Simulation summary

Compound & Space group & System & lab value & Method & Calculated band-gap energy [eV] \\
\hline
TaVCu₆Zn₄ & I4/mmm, No. 139 & at 15 GPa & - & AM05 & 0.0 \\
Cs₂CaClI₃ & Immm, No. 71 & - & - & DD-r2SCANH & 6.7 \\
Cs₂KZrOH₅ & I4mm, No. 107 & -1% uniaxial strain along [100] & - & r²SCAN & 2.2 \\
RuAl (ruthenium aluminide) & P2₁3, No. 198 & - & RuAl (Pm-3m): band gap = 0 eV (metallic, no gap) & GGA-PBEsol & 0.0 \\
SnSi₅C₆ & P31m, No. 157 & - & - & mBEEF & 3.0 \\
MgZn2O3 & Immm & - & MgZn2O3 (alloy, P63mc): band gap = 3.99 eV (film, optical transmission) & HSE & 3.5 \\
Be₂CdZnTe₄ & P3m1, No. 156 & - & - & LDA & 1.1 \\
MgHfIrAl & F4̄3m, No. 216 & - & - & HSE & 1.5 \\